With revPBE, we obtain for beta′-NbRu a D(E) averaged from about 0.2 eV below to about 0.2 eV above EF of 1.236 states/eV per atom and a Fermi velocity averaged over the Fermi surface of 4.387 10⁵ m/s.
Calculations on cubic Ti (Im-3m) with GGA-PBEsol yield a crystallographic density Dx of 4.834 g/cm³, a mean nearest-neighbour (NN) spacing of 2.775 Å, a lattice parameter a of 3.204 Å and a mean distance between the titanium site and the 8 closest atoms of 2.775 Å. Experiment gives it a density of 4.35 g/cm³ (β, bcc, high-temperature phase) and a = 3.299 Å (β, bcc).
Calculations on Gd2GaAlO6 (R3) with MACE-MPA-0 (machine-learned potential) (remark: without LO-TO splitting) yield a top zone-centre optical mode of 631 1/cm.
Calculations on orthorhombic HfCr2Ta3N6 (Pmm2) with r2SCAN meta-GGA (remark: doubtful: it includes the strain energy of another functional's geometry) yield an E_f of -1.10 eV per atom.
With GGA-PBEsol, we obtain for rhombohedral Rb4HgP2 (R-3m) (at the lattice parameters of K4HgP2) (remark: doubtful) an orientationally averaged electronic relative permittivity εr,∞ of 5.169 and a n∞ (orientational average) of 2.273.
With GGA-PBEsol, we obtain for orthorhombic Pd2NiSi6 (Immm) an E_f of -0.33 eV per atom.
With GGA-PBEsol, we obtain for orthorhombic RbFe2S3 (Cmcm) (uniaxially strained by +1.6% along [100]) a total magnetic moment per atom of 0.15 μB per atom.
Calculations on rhombohedral Mg2Cd4ZnSe7 (R3m) with PET-OMAD-S (machine-learned potential) yield a lowest Γ-point phonon frequency excluding acoustic modes (imaginary reported as negative) of 18.67 1/cm.
With r2SCAN meta-GGA, we obtain for trigonal Na2Li2TeSe3 (P3m1) (external pressure of 1.5 GPa) a volume of 22.7 Å³ per atom.
With GGA-PBE, we obtain for orthorhombic KLaZr2O6 (Imm2) an E_f of -3.21 eV per atom.
With SevenNet-0 (machine-learned potential), we obtain for rutile SnO2 (P42/mnm) a volume of 12.6 Å³ per atom. As measured, it has a volume of 11.92 Å³/atom (diffraction).
With HSE06@PBE, we obtain for trigonal Ga2TeSe (P3m1) ((0001) in-plane biaxial strain of +0.8%) a calculated smallest direct gap of 0.788 eV. When GaTe0.5Se0.5 (alloy, monoclinic, C2/m) is measured, the band gap is 1.8 eV (nanostructure, photoluminescence).
With PBE+U, we obtain for Bi2Mn4O11 (C2/m) an E_f of -1.71 eV per atom.
With GGA-PBEsol, we obtain for monoclinic Al3B5N8 (Cm) (uniaxially strained by +2% along [100]) a calculated electronic band gap of 3.18 eV.
With PBE+rVV10L, we obtain for orthorhombic TiRu3Al6 (Amm2) a D(E) averaged from about 0.2 eV below to about 0.2 eV above EF of 0.420 states/eV per atom.
Calculations on orthorhombic In2Ga2SeTe3 (Fmm2) ((001) in-plane biaxial strain of +1.2%) with PET-OMAD-S (machine-learned potential) yield a strain energy per atom of 1.402 meV per atom and a mean in-plane stress σ∥ (positive = tensile) of 0.682 GPa.
With RPBE, we obtain for tetragonal V2AgO4 (I41/amd) (FM ordering) (remark: doubtful: it includes the strain energy of another functional's geometry) an E_f of -1.57 eV per atom.
Calculations on tetragonal CdHgZn2Te4 (I-4) (uniaxially strained by +0.75% along [110]) with GGA-PBEsol yield a volume of 31.0 Å³ per atom.
With GGA-PBEsol, we obtain for tetragonal YSc4N5 (I4/m) ((110) in-plane biaxial strain of -1%) a lattice parameter a of 7.173 Å, a c-axis lattice parameter of 4.521 Å, a crystallographic density Dx of 4.837 g/cm³, a mean nearest-neighbour (NN) spacing of 2.203 Å, a shortest Sc nearest-neighbour distance of 2.180 Å and a longest Sc bond length in the first coordination shell of 2.295 Å.
With PET-OMat-S (machine-learned potential), we obtain for RuNiCu (Fmm2) a lowest Γ-point phonon frequency excluding acoustic modes (imaginary reported as negative) of -119.6 1/cm.
With RPBE+D3, we obtain for BaCd2P2 (P-3m1) (remark: doubtful: it includes the strain energy of another functional's geometry) an E_f of -0.57 eV per atom.
Calculations on rhombohedral In2GaAlSe6 (R3) (uniaxially strained by +1% along [0001]) with GGA-PBE yield a strain energy per atom of 0.575 meV per atom and a σ (uniaxial, tension positive) of 0.800 GPa.
With rev-vdW-DF2, we obtain for monoclinic WMoTe4 (Cm) (+2% (100) biaxial strain, out-of-plane dimension fixed) a calculated electronic band gap of 0.63 eV.
Calculations on TaSiC2 (P3m1) (P3m1 order with 38% unlike pairs) with PET-OMAD-S (machine-learned potential) yield an E_f of 0.04 eV per atom.
With HSE06 hybrid DFT, we obtain for BiSbS3 (C2) (+3.6% biaxial strain in the (100) plane) a calculated electronic band gap of 1.89 eV.
With r2SCAN meta-GGA, we obtain for a 2D form of ScInNb2S4Se4 (remark: doubtful) an electron affinity χ of 5.63 eV.
Calculations on orthorhombic AgCoSiO4 (C2221) with PBE+U yield a total magnetic moment per atom of 0.00 μB per atom.
With PBE+D3(BJ), we obtain for tetragonal LiBiO2 (P4mm) a lattice parameter a of 3.939 Å, a c-axis lattice parameter of 3.571 Å, a crystallographic density Dx of 7.433 g/cm³ and a mean nearest-neighbour (NN) spacing of 2.051 Å.
With r2SCAN meta-GGA, we obtain for tetragonal Sr3ZrHf2O9 (P4/mmm) a lattice parameter a of 4.120 Å, a c-axis lattice parameter of 12.36 Å, a crystallographic density Dx of 6.764 g/cm³, a mean nearest-neighbour (NN) spacing of 2.226 Å, a shortest Sr nearest-neighbour distance of 2.906 Å and a longest Sr bond length in the first coordination shell of 2.928 Å.
With GGA-PBEsol, we obtain for monoclinic ZrMo5N6 (C2/m) an E_f of -0.79 eV per atom.
With SevenNet-0 (machine-learned potential), we obtain for orthorhombic SnZrNb2O8 (Pmm2) an E_f of -2.38 eV per atom.
With HSE06 hybrid DFT, we obtain for orthorhombic HfSiO4 (Cmmm) a calculated smallest direct gap of 3.609 eV.